crystal; symmetry; case; method; remark; result; observed
SnPS3; Pc, No. 7; -; r2SCAN+rVV10; -; "a-axis lattice constant 6.537 Å; unit-cell parameter b 7.459 Å; lattice constant c 11.53 Å; density ρ 3.497 g/cm3; mean nearest-neighbour distance 2.162 Å; interaxial angle β in the conventional cell 123.8 °"; a = 6.529, b = 7.485, c = 11.317 Å (on the paper's own axes), density 3.54 g/cm³ (298 K)
t-ZrO2; -; -; r2SCAN; -; static dielectric constant ε_0 56.4; static permittivity 26 (tetragonal, ceramic, 298 K, at 100 kHz)
Na2Ti4Cr2O13; C2/m, No. 12; -; PBE+U; -; magnetization M 0.19 μ_B/atom; -
diamond-cubic Ge; Fd-3m, No. 227; -; r2SCAN; -; V/N 22.9 A^3/atom; volume 22.63 Å³/atom (298 K, diffraction)
Sc2GaAl3N6; P-1, No. 2; -; PBE; -; "density ρ 4.576 g/cm3; mean nearest-neighbour distance 2.072 Å; a-axis lattice constant 5.225 Å; unit-cell parameter b 6.767 Å; lattice constant c 7.410 Å"; -
fluorite-type Al2Cu; Fm-3m; -; PBE; -; V/N 16.2 A^3/atom; Al2Cu (I4/mcm): volume 14.96 Å³/atom (diffraction)
ordered In0.25Ga0.75Te0.5Se0.5; P3m1, No. 156; -; r2SCAN; doubtful: the gap is so narrow that the bands may be inverted; CBM effective mass 0.07 m_0; -
ordered Hf0.25Zr0.5Ti0.25O2; P2, No. 3; +2.25% shear strain between [010] and [001]; PBEsol+U; -; "strain energy E_s 0.946 meV per atom; shear component of the stress tensor 0.994 GPa"; -
HfCo5NiGe6; Cmm2, No. 35; at 10 GPa; r2SCAN; -; V/N 12.3 A^3/atom; -
spinel Sn3N4; Fd-3m; -; HSE06@PBE; -; calculated E_gap 1.55 eV; band gap 1.55 eV (γ, spinel)
Ta6Mn4Al5; P42/mnm, No. 136; -; PBE; -; magnetization M 0.44 μ_B/atom; -
Si2GeO6; C222; -2% biaxial strain in the (001) plane; r2SCAN; -; CBM effective mass 0.54 m_0; -
Ag2ZnSnS4; Pmn21; -; PBE; -; CBM effective mass 0.11 m_0; -
Ni2CuSn; R3m, No. 160; -2% biaxial strain in the (0001) plane; PBEsol; -; perpendicular strain ε_⊥ along the (0001) normal 1.817 %; -
PdTaNbS6; Cm, No. 8; +0.75% uniaxial strain along [010]; vdW-DF2; -; density of states within about 0.2 eV of the Fermi energy 0.142 states/eV per atom; -
WVS2Te2; P-6m2, No. 187; on the lattice of WMoS2Te2; r2SCAN; -; magnetization M 0.17 μ_B/atom; -